Simulation summary

compound; symmetry; system; functional; result; observed
YInN2; P4/mmm; -; DFT-PBEsol; "cell parameter a 3.367 Å; lattice constant c 4.762 Å; crystal density 7.129 g/cm^3; mean distance to the closest neighbouring atom 2.381 Å; minimum interatomic distance 2.381 Å"; -
gamma-germanium(IV) nitride; -; C_N center, C doping level: 12.5%; DFT-PBE; "cell parameter a 8.366 Å; ⟨d_NN⟩ (dopant site, 4-fold coordination) 2.009 Å; ΔV_atom/V_atom 1.962 %"; -
InAlPAs; Pmm2; -; DFT-PBE; "cell parameter a 4.112 Å; b-axis length 12.49 Å; lattice constant c 5.793 Å; crystal density 4.147 g/cm^3; mean distance to the closest neighbouring atom 2.481 Å; average distance between As and its 4 nearest neighbours 2.603 Å"; -
carbon (C); -; Si_C center in a sheet, +3.2% in-plane biaxial strain, 1 in 32 substituted; DFT-PBEsol; "cell parameter a 2.541 Å; thickness d from the bottommost to the topmost atom 0.000 Å; ⟨d_NN⟩ (dopant site, 3-fold coordination) 1.704 Å; relative change in area per atom 0.000 %"; -
titania (TiO2); -; film with its surfaces parallel to the (110) planes, slab thickness of about 10 Å; DFT-PBE; "cell parameter a 2.965 Å; b-axis length 6.571 Å; mean distance to the closest neighbouring atom 1.901 Å; thickness d from the bottommost to the topmost atom 9.012 Å"; -
InGa2Al2As5; Cm; Sn substituting for As (next to 3 Ga and 1 In), 1 in 15; DFT-PBEsol; "cell parameter a 7.069 Å; b-axis length 4.085 Å; lattice constant c 16.92 Å; ⟨d_NN⟩ (dopant site, 4-fold coordination) 2.624 Å; ΔV_atom/V_atom 1.500 %"; -
ordered ZnS0.5Se0.5; P-4m2; Sb_S center, 1 out of 8; DFT-PBE; "cell parameter a 3.998 Å; lattice constant c 5.576 Å; ⟨d_NN⟩ (dopant site, 4-fold coordination) 2.595 Å; ΔV_atom/V_atom 2.262 %"; -
ordered Ge0.625Si0.375; P3m1; Sb_Ge center (site 4 of 5), 1 out of 20; DFT-PBEsol; "cell parameter a 3.980 Å; lattice constant c 12.93 Å; ⟨d_NN⟩ (dopant site, 4-fold coordination) 2.617 Å; ΔV_atom/V_atom 1.797 %"; -
VGeSi; F222; -; DFT-PBE; "cell parameter a 4.685 Å; b-axis length 8.279 Å; lattice constant c 8.546 Å; crystal density 6.079 g/cm^3; mean distance to the closest neighbouring atom 2.523 Å; minimum interatomic distance 2.514 Å"; -
MoTe2; -; sheet; DFT-PBEsol; "cell parameter a 3.485 Å; thickness d from the bottommost to the topmost atom 3.604 Å"; -
t-hafnia; -; at a (001) biaxial strain of -3%; DFT-PBEsol; "cell parameter a 3.446 Å; lattice constant c 5.210 Å"; -
WMoS2Se2; Pm; Re_Mo center (site 2 of 2), Re doping level: 25%; r²SCAN+D3(BJ); "cell parameter a 5.602 Å; b-axis length 3.236 Å; lattice constant c 12.69 Å; ⟨d_NN⟩ (dopant site, 6-fold coordination) 2.443 Å; ΔV_atom/V_atom -0.210 %"; -
ZrTiN2; R-3m; -; DFT-r2SCAN; "cell parameter a 3.133 Å; lattice constant c 15.27 Å"; -
ZrWC; P3m1; -; DFT-PBE; "cell parameter a 3.142 Å; lattice constant c 5.075 Å"; -
HfS3; P21/m; under +1.5% of biaxial strain in the (001) plane; PBE+D3(BJ); "cell parameter a 5.121 Å; b-axis length 3.626 Å; lattice constant c 8.805 Å"; HfS3 (monoclinic ZrSe3-type, P21/m): a = 5.114, b = 3.608, c = 8.974 Å (powder XRD, on the paper's own axes)
titanium monoxide (TiO); P-62m; Pb_Ti center (6-fold site), Pb doping level: 11.1%; DFT-PBEsol; "cell parameter a 5.003 Å; lattice constant c 3.056 Å; ⟨d_NN⟩ (dopant site, 6-fold coordination) 2.452 Å; ΔV_atom/V_atom 9.705 %"; -
HfTiSn2S8; P3m1; -; PBE+D3(BJ); "cell parameter a 3.583 Å; lattice constant c 22.90 Å"; -
silicon carbide (SiC); I4/mmm; B_C center, (001)-oriented, in-plane biaxial strain of +2%, 1 of 16 sites doped; DFT-PBEsol; "cell parameter a 2.912 Å; lattice constant c 4.023 Å; ⟨d_NN⟩ (dopant site, 6-fold coordination) 2.072 Å; ΔV_atom/V_atom 0.880 %"; -
Hf3VN4; C2/m; -; DFT-PBEsol; "cell parameter a 5.424 Å; b-axis length 3.131 Å; lattice constant c 10.18 Å; crystal density 12.54 g/cm^3; mean distance to the closest neighbouring atom 2.186 Å; average distance between V and its 6 nearest neighbours 2.135 Å"; -
Y2PF3; Cmmm; -; DFT-r2SCAN; "cell parameter a 7.933 Å; b-axis length 8.615 Å; lattice constant c 4.193 Å"; -
ordered W0.5Mo0.5Si; P-6m2; -; DFT-PBE; "cell parameter a 3.137 Å; lattice constant c 7.034 Å"; -
LiNbO3-type magnesium metasilicate; -; -; DFT-PBE; "cell parameter a 4.891 Å; lattice constant c 12.61 Å; crystal density 3.829 g/cm^3; mean distance to the closest neighbouring atom 1.826 Å; minimum interatomic distance 1.778 Å"; MgSiO3 (enstatite, Pbca): density = 3.209 g/cm³ (298 K, specific gravity)
L12 LaTl3; -; -; DFT-PBEsol; "cell parameter a 4.792 Å; crystal density 11.35 g/cm^3; mean distance to the closest neighbouring atom 3.389 Å; minimum interatomic distance 3.389 Å"; a = 4.799 Å (experimental value quoted from Havinga et al. 1970)
covellite CuS; P63/mmc; As substituting for S (4-fold site), 16.7% As; DFT-r2SCAN; "cell parameter a 3.772 Å; lattice constant c 16.58 Å; ⟨d_NN⟩ (dopant site, 4-fold coordination) 2.329 Å; ΔV_atom/V_atom 1.609 %"; -